Calculated properties

Formula & Space group & Case & Theory & Remark & Result & measured \\
\hline
trigonal Ge$_2$Si$_9$C & P3m1 & - & GFN1-xTB (tight binding) & - & softest optical mode frequency at q = 0 (negative if unstable) -48.51 cm⁻¹ & - \\
hexagonal PtSi & P6$_3$/mmc & - & revTPSS & - & heat of formation -0.56 eV atom⁻¹ & PtSi (Pnma): formation enthalpy = -120 kJ/mol (298.15 K) \\
monoclinic ordered Sc$_{0.8}$Ga$_{0.2}$N & C2/m & +2% (100) biaxial strain, out-of-plane dimension fixed & GGA-PBE & - & m$_h$* (harmonic average over directions) 0.432 m_e; mean in-plane stress σ$_∥$ (positive = tensile) 8.881 GPa & - \\
monoclinic H$_4$CuO$_2$Cl$_2$ & C2/m & - & GGA-PBEsol & not the ground state & atomic volume 12.2 Å^3/atom & H4CuO2Cl2 (Pmna): volume = 12.30 Å³/atom (100 K, diffraction) \\